compound & symmetry & system & experiment & method & remark & result \\
\hline
tungsten (W) & No. 229 & - & longitudinal speed of sound 5.22 km/s (polycrystal, 295 K), transverse speed of sound 2890 m/s (298 K, annealed), Debye temperature 400 K (low-temperature value) & CHGNet 0.3.0 (machine-learned potential) & - & longitudinal wave speed c_L in a polycrystal 4.216 km s⁻¹; polycrystalline transverse sound velocity 1.685 km s⁻¹; θ_D from the mean sound velocity 224.7 K \\
InAlO3 & - & nanosheet, lattice parameters set to GaAlO3 values & - & PBEsol+SOC & doubtful & electron affinity 7.6 eV \\
In3GaAlSb5 & No. 8 & - & - & SevenNet-l3i5 (machine-learned potential) & - & atomic volume 34 Å3/atom \\
YRu3GaBi & No. 187 & - & - & PBE & - & density of electronic states g(E) within roughly 0.2 eV on either side of the Fermi level 1.155 states/eV per atom; largest single-site spin moment (m_max) 0.000 μB \\
Cu2SnBi & No. 187 & - & - & PBE & - & E_f 0.0 eV per atom \\
TiVO4 & Pmmm & - & - & CHGNet 0.3.0 (machine-learned potential) & - & bulk modulus B 184 GPa \\
LaYbTi2O6 & No. 123 & - & - & MACE-MPA-0 (machine-learned potential) & - & elastic stiffness constant C44 60.23 GPa \\
CrMnAs2 & No. 58 & - & - & r2SCAN & - & density of electronic states g(E) within roughly 0.2 eV on either side of the Fermi level 0.480 states/eV per atom; spin polarization near the Fermi level 21.49 %; largest single-site spin moment (m_max) 3.281 μB \\
InAl5N6 & No. 156 & -2.4% (0001) biaxial strain, out-of-plane dimension fixed & - & LDA & - & strain-induced change in total energy 21.22 meV atom⁻¹; average of the two in-plane principal stresses (tension taken as positive) -12.84 GPa \\
Na3AsS4 & I-43m & - & - & PET-OMat-S (machine-learned potential) & - & E_f -0.8 eV per atom \\
rock-salt TiN & Fm-3m & -3% biaxial strain in the (001) plane & unstrained TiN (Fm-3m): volume 9.49 Å³/atom (diffraction) & MEAM (force field) & - & atomic volume 9 Å3/atom \\
BiAsSe2Te & - & nanosheet & - & HSE06@PBE & doubtful & valence band maximum below the vacuum level 6.1 eV \\
defect chalcopyrite zinc indium selenide & - & under biaxial strain of +2% in the (001) plane & unstrained ZnIn2Se4 (thiogallate, I-4): smallest direct gap 1.82 eV (300 K, optical) & HSE06+D3(BJ) & - & calculated smallest valence-to-conduction band gap at the same k-point 1.951 eV \\
In2PSb & No. 115 & - & - & PBEsol & doubtful & Hill-averaged shear modulus G_H 22.65 GPa; E_VRH 59.38 GPa; elastic stiffness constant C11 83.73 GPa; elastic stiffness constant C12 31.82 GPa; elastic stiffness constant C13 40.90 GPa; elastic stiffness constant C33 75.73 GPa \\
SbVSe4 & No. 194 & - & - & PBE+D3(BJ) & - & calculated energy gap 0.0 eV \\
AgCu2Al & No. 216 & - & - & r2SCAN & - & density of electronic states g(E) within roughly 0.2 eV on either side of the Fermi level 0.258 states/eV per atom; average Fermi velocity 12.92 10⁵ m/s \\
CoIr2NiAl4 & No. 107 & - & - & PBEsol & - & atomic volume 13 Å3/atom \\
hexagonal Gd2O3 & P-3m1 & +1.6% uniaxial strain along [0001] & - & LDA & - & net spin moment 2.8 μB per atom \\
Li2ZnTaO4 & P-6m2 & - & - & PET-OMat-S (machine-learned potential) & - & atomic volume 11 Å3/atom \\
periclase (magnesia) & - & - & band gap 7.83 eV & LDA & - & calculated smallest valence-to-conduction band gap at the same k-point 5.084 eV \\
CaZnF4 & No. 123 & - & - & HSE06@PBE & - & calculated smallest valence-to-conduction band gap at the same k-point 6.540 eV \\
W3MoO12 & I4mm & -2.4% uniaxial strain along [110], other dimensions held & - & PBEsol & doubtful & electron effective mass 0.23 m0 \\
ZrCd2 & No. 227 & - & - & PBEsol & - & atomic volume 21 Å3/atom \\
MgCd2ZnS4 & P3m1 & - & - & PET-OMat-S (machine-learned potential) & - & atomic volume 24 Å3/atom \\
BAlAs2 & No. 156 & - & - & GW (G0W0@PBEsol) & - & calculated energy gap 0.8 eV \\
TiNiCu2Al8 & No. 89 & - & - & PBE & - & density of electronic states g(E) within roughly 0.4 eV on either side of the Fermi level 0.441 states/eV per atom \\
CSiO4 & No. 109 & - & - & PBEsol & - & atomic volume 10 Å3/atom \\
Al6PAs5 & No. 8 & - & - & WC & - & calculated smallest valence-to-conduction band gap at the same k-point 1.692 eV \\
lanthanum arsenide (LaAs) & No. 194 & wurtzite starting geometry & LaAs (Fm-3m): bulk modulus 92 GPa & MACE-MPA-0 (machine-learned potential) & - & bulk modulus B 57 GPa \\
Fe3Co2 & I4/mmm & +1.5% biaxial strain in the (001) plane & - & PBEsol & - & out-of-plane strain ε_⊥ for the (001) orientation -1.616 % \\
WS2 & - & sheet, +0.75% biaxial strain in its plane & - & PBEsol & - & strain-induced change in total energy 1.644 meV atom⁻¹; mean in-plane stress (σ_xx + σ_yy)/2 (negative in compression) 1.358 N/m \\
ScCu2 & No. 139 & pressurized to 15 GPa & - & LDA & - & density of electronic states g(E) within roughly 0.2 eV on either side of the Fermi level 0.365 states/eV per atom; average Fermi velocity 5.167 10⁵ m/s \\